DFT results

In the lab, unstrained Sr2CoWO6 (P21/c) shows a volume of 12.39 Å³/atom (diffraction). We ran PET-OMat-S (machine-learned potential) on Sr2CoWO6 (Fm-3m) (+1.6% biaxial strain in the (001) plane) and found that its mean atomic volume is 13 Å3/atom.

We ran SevenNet-l3i5 (machine-learned potential) on SrHOBr (No. 12) and found that its mean atomic volume is 22 Å3/atom.